Simulation summary

| compound | symmetry | system | method | remark | result | lab value |
|---|---|---|---|---|---|---|
| RhIrSi2 | #11 | +1% equibiaxial strain in (010) | PBEsol | - | elastic strain energy 2.605 meV per atom; average in-plane normal stress (+ tensile, − compressive) 3.142 GPa | - |
| Bi2Sr3Te6 | #166 | - | MACE-MPA-0+D3(BJ) (machine-learned potential) | - | formation energy per atom -1.0 eV/atom | - |
| Fe5Ca | #191 | - | PET-OMat-S (machine-learned potential) | - | V/N 15 Å³/atom | - |
| Pt8TaZr | #65 | - | rMS-RPBEl | doubtful: the k-mesh, or the interpolation on it, may be too coarse | DOS within ~0.2 eV of EF 1.189 states/eV per atom | - |
| CdBa3O4 | #65 | at the lattice parameters of Ba3SrO4 | LDA | - | electron effective mass 0.30 mₑ | - |
| Mn2N | #60 | AFM, alternating (100) planes | optB88-vdW | - | DOS within ~0.4 eV of EF 1.335 states/eV per atom; maximum spin magnetic moment on a single atom 0.000 Bohr magnetons | Mn2N (ξ-Fe2N type, Pbcn): ordered moment 1.4 μB (for Mn, 230 K, neutron diffraction) |
| CuPdPtCo | #99 | parallel spin alignment | rev-vdW-DF2 | - | V/N 13 Å³/atom | - |
| CdPbTe2 | #156 | - | PBEsol | without LO-TO splitting | maximum zone-center phonon frequency (no LO-TO splitting) 145 1/cm | - |
| LaZr2Pd2 | I4/mmm | - | LDA | - | DOS within ~0.2 eV of EF 0.817 states/eV per atom | - |
| WRh2MnO8 | #10 | - | MACE-MPA-0 (machine-learned potential) | - | V/N 11 Å³/atom | - |
| Ga3InPSb3 | #25 | - | vdW-DF-C09 | - | DOS within ~0.2 eV of EF 0.026 states/eV per atom | - |
| Mn2UGe2 | #139 | - | PBEsol | - | V/N 16 Å³/atom | volume 17.12 Å³/atom (diffraction) |